In the lab, CaMoO4 (I41/a) shows a band gap of 4.5 eV (tetragonal scheelite, single crystal, optical absorption). scheelite-type CaMoO4 was studied in hybrid DFT (HSE06), where its calculated VBM–CBM gap equals 4.88 eV.
Experimentally, LaWN3 (R3c) has a band gap of 1.2 eV (powder). Within r2SCAN+rVV10, LaWN3 (space group Pna21) is found to have a calculated VBM–CBM gap of 0.85 eV.
Within DFT (r2SCAN), AlSi38BC38N2 (space group Pm) is found to have a calculated VBM–CBM gap of 2.28 eV.
SrYS2 (space group R-3m, #166) was studied in DFT (r2SCAN), where its calculated VBM–CBM gap equals 0.00 eV.
Within hybrid DFT (HSE06), LiBC (space group P63/mmc, #194) is found to have a calculated VBM–CBM gap of 1.60 eV.
Within hybrid DFT (HSE06), monoclinic YO(OH) is found to have a calculated VBM–CBM gap of 5.78 eV.
MgScAlO4 (space group P2/m, #10) was studied in DFT-PBE, where its calculated VBM–CBM gap equals 4.09 eV.
Within DFT (r2SCAN), LiIrSe2 (space group P3m1) is found to have a calculated VBM–CBM gap of 1.21 eV.
Within DFT (r2SCAN), WOsSiB (space group Cmcm, #63) is found to have a calculated VBM–CBM gap of 0.00 eV.
Within hybrid DFT (HSE06), TlTaF6 (space group R-3, #148) is found to have a calculated VBM–CBM gap of 6.27 eV.
Sr2ClF3 (space group P-3m1, #164) was studied in DFT (r2SCAN), where its calculated VBM–CBM gap equals 6.74 eV.
HfBrCl (space group P-3m1, #164) was studied in HSE06+D3, where its calculated VBM–CBM gap equals 1.18 eV.
AgPo2I (space group P21/c, #14) was studied in r2SCAN+rVV10, where its calculated VBM–CBM gap equals 0.92 eV.
K2LiTlCl6 (space group Fm-3m, #225) was studied in hybrid DFT (HSE06), where its calculated VBM–CBM gap equals 2.96 eV.
Zr3SnB (space group Pm-3m, #221) was studied in r2SCAN+rVV10, where its calculated VBM–CBM gap equals 0.00 eV.
BaGe (space group Cmcm, #63) was studied in DFT-PBE, where its calculated VBM–CBM gap equals 0.00 eV.
Tl3OBr (space group P63/mmc, #194) was studied in HSE06+D3, where its calculated VBM–CBM gap equals 1.78 eV.
RhOF (space group Pmn21, #31) was studied in hybrid DFT (HSE06), where its calculated VBM–CBM gap equals 2.13 eV.
Hf2NbN3 (space group P-6m2, #187) was studied in DFT (r2SCAN), where its calculated VBM–CBM gap equals 0.00 eV.
BaLaFeH7 (space group F-43m, #216) was studied in hybrid DFT (HSE06), where its calculated VBM–CBM gap equals 1.42 eV.
Experiment gives Ba2Si5N8 (Pmn21) an optical gap of 4.0 eV (reflection spectrum). Ba2Si5N8 (space group Pmn21) was studied in hybrid DFT (HSE06), where its calculated VBM–CBM gap equals 4.13 eV.
NbSiS (space group Immm) was studied in DFT-PBE, where its calculated VBM–CBM gap equals 0.00 eV.
alpha-NaNH2 (space group Fddd, #70) was studied in DFT (r2SCAN), where its calculated VBM–CBM gap equals 2.40 eV.
Within hybrid DFT (HSE06), PbHfO4 (space group Cmmm, #65) is found to have a calculated VBM–CBM gap of 2.56 eV.
Within hybrid DFT (HSE06), V2Mo2O11 (space group P-1, #2) is found to have a calculated VBM–CBM gap of 2.50 eV.
KCuS (space group Pnma, #62) was studied in hybrid DFT (HSE06), where its calculated VBM–CBM gap equals 2.97 eV.
Within DFT-PBE, Sr2Ir2Al (space group C2/c) is found to have a calculated VBM–CBM gap of 0.00 eV.
Within hybrid DFT (HSE06), KFe(CN)3 (space group Fm-3m) is found to have a calculated VBM–CBM gap of 4.46 eV.
Within r2SCAN+rVV10, K3SbSe4 (space group Cmc21, #36) is found to have a calculated VBM–CBM gap of 1.76 eV.
YCl3 (space group C2/m, #12) was studied in r2SCAN+D4, where its calculated VBM–CBM gap equals 5.15 eV.
Li3InO3 (space group R-3, #148) was studied in hybrid DFT (HSE06), where its calculated VBM–CBM gap equals 4.78 eV.
Within DFT (r2SCAN), Cs2ZrO3 (space group Cmcm, #63) is found to have a calculated VBM–CBM gap of 4.44 eV.